SrAu2Si2 (I4/mmm): theory against experiment

Volume: calculated: PET-MAD-S 1.6 (machine-learned potential) 19.92 Å³/atom; PET-OMAD-S (machine-learned potential) 19.37 Å³/atom; optPBE-vdW 20.57 Å³/atom; r²SCAN+SOC 19.72 Å³/atom; HSE06 hybrid DFT 19.82 Å³/atom; DFT-LDA 18.88 Å³/atom; DFT (PBE) 20.24 Å³/atom; LAK 20.46 Å³/atom; DFT (PBEsol) 19.39 Å³/atom; PET-OMat-S (machine-learned potential) 20.31 Å³/atom; r2SCAN meta-GGA 19.85 Å³/atom | lab: 19.36 Å³/atom (diffraction)
Lattice constant c: calculated: r2SCAN meta-GGA 10.12 Å; DFT (PBEsol) 10.07 Å | lab: 10.14 Å (ThCr2Si2 type, single crystal, X-ray diffraction)
Lattice constant a: calculated: r2SCAN meta-GGA 4.427 Å; DFT (PBEsol) 4.388 Å | lab: 4.37 Å (diffraction)